In3P2As(11-20) surface in P3m1, trigonal, film thickness 8.4 Å / HSE06@PBE / calculated band gap: 1.70 eV
Ga3AsSb2 in I-4m2, (100) surface, 6.3 Å film / PET-OMAD-S (machine-learned potential) / surface energy: 0.55 J/m2
ZnWO4, (001)-oriented film, around 7 Å in thickness / DFT-HSE06 / calculated smallest direct gap: 3.479 eV
Cu2InGaO4 in P-3m1 / revPBE+D3(BJ) (remark: doubtful: the gap is so narrow that the bands may be inverted) / hole mass (harmonic mean over directions): 3.570 m_e
LaYCu2Sb4 in P4mm, tetragonal, substitutional Ba on the La site (Ba_La), 1 out of 4 / r2SCAN+D3(BJ)-ATM / density of states within about 0.4 eV of the Fermi level: 0.295 states/eV per atom
ScTaRu2(110) surface in Fm-3m, cubic, film thickness 4.4 Å / PET-MAD-S 1.6 (machine-learned potential) / surface energy: 2.28 J/m2
GaAl2N3 in Cm, monoclinic / DFT-r2SCAN / lattice constant a: 11.47 Å / lattice constant b: 3.133 Å / lattice constant c: 7.415 Å
Y2ScAlN4 in Cm / DFT-PBE / static permittivity: 15.4
GaAlO3(11-20) surface in R3c, rhombohedral, film thickness 9.8 Å / DFT-r2SCAN / calculated band gap: 2.85 eV; vs measured: GaAlO3 (alloy, R-3c): band gap 6.45 eV (film, XPS energy-loss onset)
SnCuO2 in P4mm, sheet, 4 layers / rVV10 / mean distance to the nearest neighbour: 2.042 Å / height between the outermost atoms: 14.74 Å / mean spacing of the layers: 4.389 Å
NbWMo2S8 in P3m1, trigonal, neutral Mo vacancy defect (v_Mo) (site 2 of 2), 36-atom cell, chemical potentials of the pure elements / PET-OMat-S (machine-learned potential) (remark: doubtful: it includes the strain energy of another functional's geometry) / defect formation energy: 6.06 eV
WC-type NbN in P-6m2 / DFT (LDA) / volume: 10.5 Å³/atom; vs measured: volume 10.44 Å³/atom (diffraction)
ScInN2 in P3m1, trigonal, neutral Sc on the In site (Sc_In), 36-atom cell, chemical potentials of the pure elements / DFT-PBEsol / defect formation energy: -3.65 eV
SiSn in P1, triclinic, neutral Sn vacancy defect (v_Sn) (site 4 of 4), periodic cell with 32 atoms / DFT-PBE / density of states within about 0.4 eV of the Fermi level: 0.190 states/eV per atom
GeSi3(010) surface in Imm2, orthorhombic, film thickness: 12.8 Å, termination: H / HSE06@PBE / ionization energy: 4.74 eV
In3AsSb2(010) surface in Imm2, orthorhombic, film thickness 20.3 Å / DFT-PBE / ionization energy: 4.52 eV